How well do first-principles methods describe Ag4CdGe2S7 (Cc)?

### Volume
| source | value | notes |
|---|---|---|
| DFT-HSE06 | 23.02 Å³/atom | calculated |
| r²SCANh | 22.66 Å³/atom | calculated |
| r²SCAN+rVV10 | 22.2 Å³/atom | calculated |
| DFT-r2SCAN | 22.66 Å³/atom | calculated |
| measured | 22.37 Å³/atom | diffraction |